DFT results

## ThCu$_2$P$_2$ in P-3m1
r²SCAN results
formation enthalpy: -0.88 eV atom⁻¹

## (10-11) La$_5$Sb$_3$Br surface in P6$_3$/mcm
r2SCAN+rVV10 results
specific surface energy: 0.99 J/m2

## (01-18) CdZnSeS surface in R3m
r2SCAN+rVV10 results
specific surface energy: 0.57 J/m2

## Zn(OH)F in Pnma
r2SCAN+rVV10 results
V/N: 9.2 Å³/atom
experiment: volume = 9.38 Å³/atom (diffraction)

## Pt4IrTh4Ba(010) slab in Cmcm
r2SCAN+rVV10 results
E$_{vac}$ − E$_F$: 2.36 eV

## LaCu in Pm-3m, (211) surface
GGA-PBE results
E$_{vac}$ − E$_F$: 2.79 eV

## Hg2Ta2O7 in Fd-3m
r2SCAN+rVV10 results
total magnetic moment per atom: 0.00 μB/atom

## spinel CdIn2O4 in Fd-3m, (111) surface
r2SCAN+rVV10 results
electron affinity at the semilocal level: 4.14 eV
ionisation potential from a semi-local functional: 5.70 eV

## SiO$_2$ with the AFI framework at 355 K and 1 bar
PBE-D3(BJ) results
energy ΔE above the quartz-type phase: 9.4 kJ/mol per T

## LaSi$_2$P$_2$N$_7$ in Pmn2$_1$
HSE results
theoretical min. direct gap: 5.16 eV

## La$_2$TeI$_2$ in R-3m
r2SCAN+rVV10 results
exfoliation energy per unit area: 12.3 meV/Å^2

## SnSe with Li impurities at 10^19.62 cm⁻³, grown at 570 °C under conditions corresponding to 1 on a scale from anion-poor (0) to anion-rich (1)
HSE (33% exact exchange) defect energies in mass action results
log₁₀ of the free-hole density n$_h$ in cm⁻³: 19.70
log10 of the compensating charge density in e/cm³: 15.79
log10 of the solubility limit in cm⁻³: 19.41
dopant supersaturation: 0.0562 eV

## NiPtGe in Pnma
r²SCAN results
formation enthalpy: -0.34 eV atom⁻¹

## NaPa4 in P4/nmm, (001) surface
r²SCAN results
specific surface energy: 0.20 J/m2

## MgCd3S4 in P-43m
BEEF-vdW results
mass per unit volume: 3.42 g/cm^3

## PbReO$_4$Cl in Pmn2$_1$
HSE06+D3 results
total magnetic moment per atom: 0.00 μB/atom

## NaVN$_2$ in I-42d
r²SCAN results
formation enthalpy: -0.90 eV atom⁻¹

## GaP doped to 10^17.2 cm⁻³ with zinc, grown at 900 °C in 10^−2 bar of hydrogen with the anion chemical potential a fraction 0.3 of the way from the anion-poor to the anion-rich limit, and subsequently annealed at 500 °C
r2SCAN results
log₁₀ of the free-hole density n$_h$ in cm⁻³: 17.16
acceptor energy level: 0.0431 eV
dopant supersaturation: -1.22 eV

## ScFeSi in Pnma, without spin polarization
r²SCAN results
mass per unit volume: 4.93 g/cm^3
cohesive energy per atom: 4.97 eV atom⁻¹
density of states at the Fermi energy: 1.146 per eV per atom

## Si: the Si(001) surface with 3 Al and 1 O added, structure e4788a
r²SCAN results
E$_{rel}$ (start = 0): -0.46 eV

## (100) LuRhBi surface in F-43m
r2SCAN+rVV10 results
specific surface energy: 1.35 J/m2

## Ca$_6$WH$_{12}$ in R-3
r2SCAN+rVV10 results
total magnetic moment per atom: 0.00 μB/atom

## GaSb with Zn impurities at 10^20.21 cm⁻³, grown at 700 °C under conditions corresponding to 0.61 on a scale from anion-poor (0) to anion-rich (1)
HSE (33% exact exchange) with PBEsol spin-orbit shift results
acceptor energy level: 0.0106 eV

## LiAgO$_2$ in Cmme
r2SCAN+rVV10 results
mass per unit volume: 5.52 g/cm^3
ΔE vs. competing phases: 36 meV per atom
cohesive energy per atom: 3.51 eV atom⁻¹